When Mg5CdSb4 in P3m1 is calculated with HSE06, the theoretical VBM–CBM gap is 0.32 eV.
We ran HSE06 on RbKTe2 in P-62m and found that its theoretical VBM–CBM gap is 1.15 eV.
When K4MgO12Te3 in R-3m, No. 166 is calculated with DD-RSH-CAM with spin-orbit coupling, the theoretical VBM–CBM gap is 5.30 eV.
When LaB3O6 (lanthanum metaborate) in C2, No. 5 is calculated with DD-r2SCANH with spin-orbit coupling, the theoretical VBM–CBM gap is 8.79 eV.
We ran PBEsol on CsCo2Se2 in I4/mmm and found that its theoretical VBM–CBM gap is 0.00 eV.
When Br4Cs2I5Ta3 in C2/m, No. 12 (start: r²SCAN) is calculated with GW (G0W0@r2SCAN), the theoretical VBM–CBM gap is 2.37 eV.
When Cu2O2Sr in I4/mmm, No. 139 is calculated with HSE06, the theoretical VBM–CBM gap is 2.81 eV. In the lab, Cu2O2Sr (I41/amd) shows a band gap of 3.3 eV (298 K).
We ran r2SCAN+D4 on YOBr (yttrium oxybromide) in I4/mmm, No. 139 and found that its theoretical VBM–CBM gap is 5.22 eV.
When FeNa2S4Si in I-4, No. 82 is calculated with r2SCAN, the theoretical VBM–CBM gap is 0.91 eV.
We ran evGW0 on Li2O6SiTe in R3, No. 146 and found that its theoretical VBM–CBM gap is 7.15 eV.
When Cd4NaP3 in R-3m, No. 166 is calculated with DD-RSH-CAM with spin-orbit coupling, the theoretical VBM–CBM gap is 0.61 eV. In experiments on Cd4NaP3 (R-3m), the band gap is 1.0 eV (nanostructure, diffuse reflectance).
When Au2S2Sr in I41/amd, No. 141 is calculated with DD-r2SCANH with spin-orbit coupling, the theoretical VBM–CBM gap is 2.54 eV.
When CoF4Fe2O2 in P42/mnm, No. 136 is calculated with r2SCAN+U, the theoretical VBM–CBM gap is 1.82 eV.
We ran HSE06 on AuI2Tl in I4/mcm, No. 140 and found that its theoretical VBM–CBM gap is 2.45 eV.
When CsAlCl4 in I41/a is calculated with HSE06, the theoretical VBM–CBM gap is 6.84 eV.
We ran r2SCAN+U+rVV10 on CrO5Sr3 in Pmmm, No. 47 and found that its theoretical VBM–CBM gap is 0.00 eV.
We ran r2SCAN on MnRbSb2 in P4/nmm, No. 129 and found that its theoretical VBM–CBM gap is 0.00 eV.
When BaH5NaPt in Pmmm, No. 47 is calculated with HSE06, the theoretical VBM–CBM gap is 1.19 eV.
When KLa2O5V in I4/mcm, No. 140 is calculated with PBE, the theoretical VBM–CBM gap is 0.22 eV.
We ran HSE06 on LaHSe in P63/mmc and found that its theoretical VBM–CBM gap is 2.93 eV.
When CsK2CuO2 in P42/m is calculated with HSE06, the theoretical VBM–CBM gap is 3.05 eV.
When CaTe2 in Pa-3, No. 205 is calculated with HSE06, the theoretical VBM–CBM gap is 2.59 eV.
When Al2(SeO3)3·6H2O in P-62c, No. 190 is calculated with r2SCAN+rVV10, the theoretical VBM–CBM gap is 5.32 eV.
We ran an optimally tuned hybrid with spin-orbit coupling on Cs2F6NaTl in Fm-3m, No. 225 and found that its theoretical VBM–CBM gap is 7.98 eV.
When HfNi4Si in Cmmm, No. 65 is calculated with r2SCAN, the theoretical VBM–CBM gap is 0.00 eV.
We ran r2SCAN+rVV10 on K2Lu5Au3O10 in R-3m and found that its theoretical VBM–CBM gap is 2.87 eV.
We ran HSE06 on Li3VO4 in Pmn21 and found that its theoretical VBM–CBM gap is 5.74 eV. In experiments on it, the optical gap is 3.87 eV (single crystal, UV-visible transmission edge).
When PdGeF6 in R-3 is calculated with HSE06, the theoretical VBM–CBM gap is 4.26 eV.
When CoNiO6Y2 in P21/c, No. 14 is calculated with r2SCAN+U, the theoretical VBM–CBM gap is 0.94 eV.
We ran DD-RSH-CAM with spin-orbit coupling on Rb2BaMgBr6 in Fm-3m and found that its theoretical VBM–CBM gap is 6.84 eV.
When BeCu2S2 in I-42d, No. 122 is calculated with HSE06, the theoretical VBM–CBM gap is 0.96 eV.
When Ba4CaCdBi4 in I222 is calculated with DD-RSH-CAM with spin-orbit coupling, the theoretical VBM–CBM gap is 0.72 eV.